First-principles data

At the r2SCAN+rVV10 level, tetragonal PTO (remark: without LO-TO splitting) shows a highest phonon wavenumber at q = 0 (without LO–TO splitting) of 677 1/cm. In the lab, it shows a highest zone-centre phonon of 626.8 cm⁻¹ (tetragonal perovskite, ceramic, 300 K, unpolarised Raman).
At the r2SCAN+rVV10, averaged at 300 K level, I4 In3 Tl1 (space group #6) shows a ⟨m_h*⟩ of 0.34 m_0.
At the r2SCAN+D4 level, SbOBr (space group Cmcm) shows a V/N of 23.5 Å3/atom.
At the hybrid DFT (HSE06) level, Bi1 Cu1 S2 (space group #36) shows a computed band gap of 1.34 eV. Experiment gives Bi1 Cu1 S2 (Pnma) a band gap of 1.65 eV (approximate value).